Within r²SCAN+D4, rhombohedral lutetium oxide chloride in R-3m is found to have a V/N of 18.3 A^3/atom.

La2NI2Br in Ibam was studied in DFT (r2SCAN), where its V/N equals 30.8 A^3/atom.

rhombohedral Ra3SnS4 in R3m was studied in r²SCAN+rVV10, where its V/N equals 33.8 A^3/atom.

monoclinic SnTa2O6 in C2/c was studied in r²SCAN+rVV10, where its V/N equals 12.8 A^3/atom. Experiment gives SnTa2O6 (Cc) a volume of 12.85 Å³/atom (diffraction).

tetragonal PbZr2GeO8 in I-42m was studied in DFT (r2SCAN), where its V/N equals 11.4 A^3/atom.

cubic Sc2PtCd in Fm-3m was studied in DFT (r2SCAN), where its V/N equals 19.4 A^3/atom.

elpasolite Rb2NaBiF6 was studied in r²SCAN+rVV10, where its V/N equals 17.7 A^3/atom. Experiment gives Rb2NaBiF6 (Fm-3m) a volume of 18.24 Å³/atom (diffraction).

trigonal Si3As2PCl3 in P31m was studied in r²SCAN+rVV10, where its V/N equals 23.9 A^3/atom.

Within DFT (r2SCAN), hexagonal InAlTe3 in P6_1 is found to have a V/N of 34.7 A^3/atom.

Within DFT (r2SCAN), MgBC in P63/mmc is found to have a V/N of 8.7 A^3/atom.

Within r²SCAN+rVV10, monoclinic SrBiI in P2_1/m is found to have a V/N of 35.4 A^3/atom.

triclinic NaVMoO6 in P1 was studied in DFT (r2SCAN), where its V/N equals 12.3 A^3/atom.

Within DFT (r2SCAN), LiSrSCl in P4/mmm is found to have a V/N of 24.5 A^3/atom.

andalusite (Al2SiO5) (ISPIN = 1) was studied in r²SCAN+rVV10, where its V/N equals 10.6 A^3/atom. Experimentally, Al2SiO5 (Pnnm) has a volume of 10.69 Å³/atom (diffraction).

orthorhombic BaNiS2 in Cmcm was studied in r²SCAN+rVV10, where its V/N equals 23.5 A^3/atom. Measurements on BaNiS2 (P4/nmm) find a volume of 21.82 Å³/atom (diffraction).

cubic Yb7LuPd8 in Pm-3m was studied in DFT (r2SCAN), where its V/N equals 20.6 A^3/atom.

Within hybrid DFT (HSE06), Pb2MgWO6 in R3 is found to have a V/N of 12.8 A^3/atom. In the lab, Pb2MgWO6 (Pnma) shows a volume of 12.88 Å³/atom (diffraction).

Within r²SCAN+rVV10, CsTi2NTe2 in P4/mmm is found to have a V/N of 24.9 A^3/atom.

Within r²SCAN+rVV10, rhombohedral Pb2SBr2 in R-3m is found to have a V/N of 31.2 A^3/atom.

monoclinic RbKSnO2 in P2_1/m was studied in DFT (r2SCAN), where its V/N equals 25.0 A^3/atom.

hieratite (potassium silicofluoride) was studied in r²SCAN+rVV10, where its V/N equals 13.9 A^3/atom. In the lab, it shows a volume of 14.95 Å³/atom (298 K, diffraction).

Within DFT (r2SCAN), monoclinic LiZn2BO4 in Pc is found to have a V/N of 9.3 A^3/atom.

Within hybrid DFT (HSE06), monoclinic Sc(CN2)F in C2/c is found to have a V/N of 13.9 A^3/atom.

Within DFT (r2SCAN), β-lanthanum pentaborate is found to have a V/N of 9.9 A^3/atom. Experiment gives it a volume of 9.90 Å³/atom (diffraction).